First-principles data

When hexagonal chromium disilicide is calculated with DFT (PBE), the theoretical smallest direct gap is 0.568 eV. In experiments on it, the smallest direct gap is 0.67 eV (optical absorption).
When CaF2-type cobalt disilicide is calculated with PET-MAD-S 1.6 (machine-learned potential), the volume is 12.5 Å³/atom. In the lab, CoSi2 (Fm-3m) shows a volume of 12.87 Å³/atom (diffraction).
When NbZr2HfN4 in I-4m2, no. 119 is calculated with DFT (PBEsol), the resistivity at 300 K is 25.7 μΩ cm.
We ran DFT (PBEsol) on α-aluminum hydride (+0.75% biaxial strain in the (0001) plane) and found that its shear modulus (Hill average) is 45.90 GPa, its Young's modulus (Hill average) is 95.67 GPa, its elastic constant C11 is 82.16 GPa, its elastic constant C12 is -11.96 GPa and its elastic constant C13 is 18.31 GPa.
When CuAu-I AlGaAs2 (+2.4% biaxial strain in the (110) plane) is calculated with DFT (PBEsol), the volume is 23.5 Å³/atom.
We ran HSE06@PBE on villiaumite (sodium fluoride) and found that its theoretical band gap is 8.51 eV. As measured, NaF (Fm-3m) has a band gap of 11.6 eV (NaCl structure).
We ran DFT-LDA on B19 PtMo (+2.25% biaxial strain in the (010) plane, other dimensions held) and found that its theoretical band gap is 0.00 eV.
When B2 YCu is calculated with PET-OMat-S (machine-learned potential) (remark: without LO-TO splitting), the highest zone-center phonon is 141 cm-1.
We ran DFT (PBEsol) on O3-ScNaO2 (remark: without LO-TO splitting) and found that its highest zone-center phonon is 528 cm-1.
When rutile-type silica (at 8 GPa) is calculated with GW (G0W0 from PBE), the theoretical smallest direct gap is 8.416 eV. As measured, SiO2 (P42/mnm) at ambient pressure has an optical gap of 8.75 eV (single crystal, 290 K, optical absorption threshold).
We ran DFT (PBE) on VWC2 in P-6m2, no. 187 and found that its density of states within about 0.2 eV of the Fermi level is 0.696 states/eV per atom and its mean Fermi velocity is 2.559 10⁵ m/s.
When A15 CoV3 (on the lattice of V3Rh) is calculated with DFT (PBEsol), the density of states within about 0.2 eV of the Fermi level is 0.875 states/eV per atom and the largest spin moment on one atom is 0.000 μB.
We ran DFT (PBEsol) on AlB2-type hafnium diboride (+1.5% shear strain between [1-100] and [11-20]) and found that its electron-phonon coupling constant λ is 0.124 and its electrons' mean free path at 300 K is 48.73 nm.
We ran DFT (PBEsol) on rock-salt RbBr in Fm-3m and found that its volume is 40.1 Å³/atom. As measured, RbBr (Fm-3m) has a volume of 40.65 Å³/atom (diffraction).
We ran DFT (PBE) on zinc-blende ZnS in F-43m (at 5 GPa) and found that its hole mass (harmonic mean over directions) is 0.372 m_e. When ZnS (zincblende, F-43m) at ambient pressure is measured, the hole mass is 0.59 m_e (300 K).
We ran DFT (r2SCAN) on lithium cyanamide (Li2CN2) in I4/mmm, no. 139 and found that its volume is 11.6 Å³/atom. Experimentally, it has a volume of 11.78 Å³/atom (diffraction).